Simulation summary

PBEsol+SOC gives MgPdRuGe2 [I-4m2] a calculated band gap of 0.00 eV.

HSE gives tetragonal SrWO4 (-3% uniaxial deformation along [110]) a calculated band gap of 6.05 eV.

GW (G₀W₀@PBEsol) gives CuAu-ordered In0.5Ga0.5P [P-4m2] a calculated band gap of 1.60 eV. When In0.5Ga0.5P (alloy, F-43m) is measured, the band gap is 1.9 eV (295 K).

HSEsol predicts that ordered Rb1.5K0.5HgPb [Pm] has a calculated band gap of 0.41 eV.

MS-PBEl predicts that Ni4CoAl5 [P4/mmm] (in the Ni4AgAl5 lattice) has a calculated band gap of 0.00 eV.

HSE12s predicts that Na2OsCl6 [R-3] (remark: doubtful) has a calculated band gap of 1.84 eV.

PBEsol+D3(BJ) gives C8H8O2Te2 [P-1] a calculated band gap of 0.66 eV.

MVS predicts that RaCaScNbO6 [F-43m] has a calculated band gap of 3.45 eV.